Calculated properties

* ilmenite-type ZnSiO3 (space group R-3): HSE06 hybrid DFT calculated maximum gap around the Fermi energy 5.933 eV, calculated E_gap (HOMO-LUMO) 5.933 eV
* BaZn2SiGeO7 (space group P21/m): r2SCAN meta-GGA density ρ 4.553 g/cm3, mean nearest-neighbor separation 1.804 Å, lattice parameter a 7.630 Å, lattice parameter b 6.664 Å, cell length c 7.737 Å, conventional unit cell angle β 116.9 °
* Al2MoO6 (space group P42/mnm), (100) slab, slab thickness = 4.5 Å: MS1 electron affinity 5.47 eV
* Cu2HgGeSe2Te2 (space group C2), Cl on the Te site (Cl_Te), 1 out of 8: r2SCAN+SOC N(E) within ~0.4 eV of E_F 0.286 states/eV per atom
* SnSi7C8 (space group C2), N substituting for C (site 1 of 4), 1 in 24: HSE06 hybrid DFT (remark: doubtful: the cell isn't fully relaxed) calculated maximum gap around the Fermi energy 2.185 eV, calculated E_gap (HOMO-LUMO) 0.000 eV
* cotunnite (PbCl2) (space group Pnma), (110) surface, 5.4 Å film: HSE06 hybrid DFT valence band maximum below the vacuum level 7.50 eV
* BaIrP (space group P213), Se on the P site (Se_P), 1 out of 8: HISS N(E) within ~0.4 eV of E_F 0.184 states/eV per atom
* Cs2RbKCd4Sb4 (space group C2/m): CAM-B3LYP calculated band gap 3.49 eV
* TiTaW2 (space group Imm2), (010) surface, 9.0 Å film: r2SCAN+rVV10 N(E) within ~0.2 eV of E_F 0.954 states/eV per atom
* Ba2AgCu (space group P21/m), (010) surface, 4.6 Å film: DFT (PBEsol) surface energy per unit area 0.50 J m-2
* ZrPdGe (space group Pnma): optB88-vdW (remark: doubtful: it includes the strain energy of another functional's geometry) formation energy -0.87 eV atom⁻¹
* Mo4S5Se2Te (space group Pm), nanosheet, 2-layer-thick film: r2SCAN+D3(BJ)-ATM+SOC directionally averaged hole effective mass (harmonic mean) 1.549 m_e
* ZrSSe (space group P3m1), As on the Se site (As_Se) (site 5 of 5), 1 out of 15: rVV10 energy of substitution 1.97 eV
* SbP5 (space group Cm), Ge on the P site (Ge_P) (site 2 of 5), 1 out of 30: r2SCAN+D3(BJ) lattice parameter a 12.96 Å, lattice parameter b 3.525 Å, cell length c 5.633 Å, mean dopant–neighbour distance over the 3 closest atoms 2.428 Å, volumetric strain based on volume per atom -1.029 %
* In4GaNAs4 (space group I-4), (100) slab, slab thickness = 9.1 Å: HSE03 calculated smallest valence-to-conduction band gap at the same k-point 1.449 eV
* Fr2LuAgBr6 (space group Fm-3m): GAM calculated maximum gap around the Fermi energy 3.246 eV, calculated E_gap (HOMO-LUMO) 3.246 eV
* BaZnAl3, (100)-oriented film, ca. 13 Å thick, outermost zinc exchanged for gallium: HSE06 hybrid DFT N(E) within ~0.2 eV of E_F 0.342 states/eV per atom
* TiIr2 (space group Cmmm), (100) slab, slab thickness = 3.8 Å: DFT (PBEsol) surface energy per unit area 3.24 J m-2
* CdI2 (space group P-3m1), sheet, 4 layers: HISS+SOC calculated smallest valence-to-conduction band gap at the same k-point 3.534 eV [observed: CdI2 (P63mc): smallest direct gap 3.8 eV (at an unstated temperature, by optical reflectivity, on a single crystal)]
* Ta2FeB2 (space group P4/mbm), neutral B-site vacancy (V_B), 30-atom simulation cell, with respect to the elemental phases: SevenNet-0 (machine-learned potential) energy of formation 2.11 eV
* NbCoAl (space group Pnma), (001) surface, 10.9 Å film: PET-OMat-S (machine-learned potential) surface energy per unit area 2.00 J m-2
* Cs2SnCl2At2 (space group I4/mmm): DFT (PBEsol) calculated smallest valence-to-conduction band gap at the same k-point 1.310 eV
* LiAgCl2 (space group I-42d): HSE06 hybrid DFT calculated maximum gap around the Fermi energy 4.110 eV, calculated E_gap (HOMO-LUMO) 4.110 eV
* MgCd2ZnO4 (space group C2/m), neutral Cd-on-Zn antisite (Cd_Zn), periodic cell with 32 atoms: DD-r2SCANH+SOC calculated maximum gap around the Fermi energy 2.815 eV, calculated E_gap (HOMO-LUMO) 2.815 eV